Simulation summary

niobium molybdenum lead silicide Nb3Mo3PbSi (space group R3) | r2SCAN | cell length a 7.239 Å | c-axis length 8.883 Å | ρ_calc 9.910 g/cc | ⟨dNN⟩ 2.567 Å | mean Si–neighbor distance (12 nearest neighbors) 2.843 Å
ordered Cd0.6Zn0.4S0.6Te0.4 (space group Cm) | r2SCAN | cell length a 13.98 Å | b 4.207 Å | c-axis length 10.30 Å
Ta-Rh-Co compound Ta3RhCo8 (space group P2/m) | r2SCAN | cell length a 5.143 Å | b 3.634 Å | c-axis length 8.116 Å
In3P2As (space group Pmm2), S_As, 1 of 4 replaced | r2SCAN | cell length a 4.211 Å | b 12.75 Å | c-axis length 5.981 Å | mean distance between the dopant and its 4 nearest neighbours 2.648 Å | lattice volume change on a per-atom basis 0.567 %
strontium gallate (SrGa2O4) (space group Ama2), F_O (site 1 of 3), 1 of 24 replaced | r2SCAN | cell length a 8.655 Å | b 9.005 Å | c-axis length 5.342 Å | mean distance between the dopant and its 2 nearest neighbours 1.986 Å | lattice volume change on a per-atom basis 1.473 %
MnGeS4 (space group C2/m) | r2SCAN+rVV10 | cell length a 12.77 Å | b 3.384 Å | c-axis length 5.906 Å | ρ_calc 3.734 g/cc | ⟨dNN⟩ 2.356 Å | conventional unit cell angle β 117.0 degrees
barium osmium fluoride BaOsF6 (space group R-3) | r2SCAN | cell length a 7.443 Å | c-axis length 7.174 Å | ρ_calc 6.391 g/cc | ⟨dNN⟩ 2.055 Å | minimum atomic pair distance r_min 1.949 Å; vs measured: a = 7.329, c = 7.266 Å (single crystal, 100 K, single-crystal X-ray diffraction)
Zn7S5SeTe (space group R3m) | r2SCAN | cell length a 3.911 Å | c-axis length 67.31 Å
discandium trisulfide (Sc2S3) (space group Fddd), Br_S (site 2 of 2), 1 of 24 replaced | r2SCAN | cell length a 7.444 Å | b 10.39 Å | c-axis length 22.14 Å | mean distance between the dopant and its 4 nearest neighbours 2.806 Å | lattice volume change on a per-atom basis 0.217 %
Cu2SbTe3 (space group Cc), Co_Cu (site 1 of 2), 1 of 12 replaced | r2SCAN | cell length a 7.434 Å | b 13.05 Å | c-axis length 7.602 Å | mean distance between the dopant and its 4 nearest neighbours 2.415 Å | lattice volume change on a per-atom basis -1.369 %
ordered SrMg0.25Zn0.75 (space group Pmm2) | r2SCAN | cell length a 4.701 Å | b 4.734 Å | c-axis length 11.99 Å
calcium wolframate (CaWO4) (space group P2/c), Sr_Ca, 1 of 4 replaced | r2SCAN | cell length a 5.216 Å | b 5.744 Å | c-axis length 5.236 Å | mean distance between the dopant and its 6 nearest neighbours 2.473 Å | lattice volume change on a per-atom basis 2.427 %
strontium scandium rhodium oxide Sr3ScRhO6 (space group R-3c), Mn_Rh, 1 of 4 replaced | r2SCAN | cell length a 9.697 Å | c-axis length 11.02 Å | mean distance between the dopant and its 6 nearest neighbours 2.030 Å | lattice volume change on a per-atom basis 0.097 %
ordered HfTa0.5Nb0.5O4 (space group Cmm2) | r2SCAN | cell length a 6.832 Å | b 6.835 Å | c-axis length 6.286 Å | ρ_calc 8.586 g/cc | ⟨dNN⟩ 2.036 Å | minimum atomic pair distance r_min 1.990 Å
Fe4IrCoSi2 (space group P-4m2) | r2SCAN | cell length a 4.005 Å | c-axis length 5.735 Å
barium scandium telluride BaScTe3 (space group P-1), Lu_Sc, 1 of 6 replaced | PBEsol | cell length a 6.011 Å | b 7.903 Å | c-axis length 8.393 Å | mean distance between the dopant and its 6 nearest neighbours 2.989 Å | lattice volume change on a per-atom basis 0.907 %
calcium nitride Ca3N (space group P63/mcm) | r2SCAN | cell length a 6.596 Å | c-axis length 6.268 Å
Mo-Rh-Co compound Mo2RhCo5 (space group Amm2), Nb_Mo (site 1 of 2), 1 of 8 replaced | PBEsol | cell length a 4.090 Å | b 5.159 Å | c-axis length 8.837 Å | mean distance between the dopant and its 12 nearest neighbours 2.580 Å | lattice volume change on a per-atom basis 0.472 %
ordered Ta0.625Nb0.375 (space group P4/mmm) | r2SCAN | cell length a 3.304 Å | c-axis length 13.23 Å | ρ_calc 13.61 g/cc | ⟨dNN⟩ 2.857 Å | minimum atomic pair distance r_min 2.856 Å
Cr-Co compound CrCo3 (space group Pm-3m), Mn_Cr, 1 of 8 replaced | PBEsol | cell length a 3.443 Å | mean distance between the dopant and its 12 nearest neighbours 2.443 Å | lattice volume change on a per-atom basis -0.148 %
sodium lithium cobalt hydride Na2LiCoH6 (space group P-3m1) | HSE06 | cell length a 5.050 Å | c-axis length 4.747 Å
pentatitanium trisilicide (Ti5Si3) (space group P63/mcm) | r2SCAN | cell length a 7.450 Å | c-axis length 5.112 Å; vs measured: a = 7.465 Å (hexagonal)
V-W compound VW8 (space group I4/mmm) | r2SCAN | cell length a 9.446 Å | c-axis length 3.152 Å | ρ_calc 17.97 g/cc | ⟨dNN⟩ 2.716 Å | minimum atomic pair distance r_min 2.712 Å
Pt3Ni5GeSi3 (space group Pm) | r2SCAN | cell length a 6.084 Å | b 3.561 Å | c-axis length 7.027 Å